DFT results

compound & symmetry & system & theory & result \\
\hline
Zr(HPO$_{3}$)$_{2}$ & No. 164 & - & a hybrid's calculation of manganese's light (HSE06 ΔSCF on r2SCAN+U's structure, scaled to measurement) & Mn⁴⁺ R-line energy 1.74 eV \\
NiPdO$_{4}$ & No. 13 & - & r2SCAN+rVV10 & formation enthalpy -0.68 eV/atom \\
KN$_{3}$ & No. 166 & - & r2SCAN+rVV10 & net spin moment 0.00 Bohr magnetons per atom \\
SrAl4 & I4/mmm & - & DFT-r2SCAN & net spin moment 0.00 Bohr magnetons per atom \\
La2Ir2Al & Cmce & - & DFT-r2SCAN & net spin moment 0.00 Bohr magnetons per atom \\
GeO & P21/c & - & vdW-DF3-opt2 & net spin moment 0.00 Bohr magnetons per atom \\
LuIrGa & No. 62 & - & DFT-r2SCAN & net spin moment 0.00 Bohr magnetons per atom \\
CuScO2, doped with 10^17.5 cm⁻³ Mg, grown at 475 °C with anion share 0.55 and copper share 1 & - & - & HSE06 with PBEsol spin-orbit and vibrational shifts & acceptor level E$_{A}$ 0.256 eV \\
ZrOSe & No. 129 & - & DFT-r2SCAN & weighted surface energy γ̄ (Wulff shape) 0.31 J/m²; fraction of the Wulff shape covered by the predominant {hkl} family 79 %; flatness of the minimum-surface-energy crystal shape 6.98; elongation of the equilibrium morphology 1; sphericity (Wulff construction) 0.53; E$_{form}$ (5 nm NP) -2.534 eV/atom \\
CaIn2O4 & Fd-3m & - & DFT-r2SCAN & density 5.55 g/cm3; decomposition energy (negative if stable) 16 meV/atom; E$_{coh}$ 4.85 eV/atom \\
HfV$_{2}$N & No. 129 & - & r2SCAN+rVV10 & average volume per atom 12.9 Å^3/atom \\
CsCl-type RhGa & - & (110) slab & DFT-r2SCAN & E$_{surf}$ 1.29 J/m² \\
LuTeBr & C2/m & - & r2SCAN+D4 & net spin moment 0.00 Bohr magnetons per atom \\
CaAgSb & Pnma & (100) surface & DFT-PBE & E$_{surf}$ 0.63 J/m² \\
UO$_{3}$ & No. 221 & element: O, temperature: 1200, vacancies: 2 & PET-OMat, by classical dynamics & log₁₀ D*(O) (value or upper bound, 1200 K, 2% O vacancies, uMLIP MD) -6.76 cm²/s; log₁₀ O-ion conductivity (or upper bound) at 1200 K with 2% O vacancies from MD with a universal interatomic potential -1.25 S/cm; activation energy for O diffusion with 2% O vacancies from MD with a universal potential 0.60 eV \\
BaZrPt$_{2}$ & No. 59 & - & r2SCAN+rVV10 & average volume per atom 24.1 Å^3/atom \\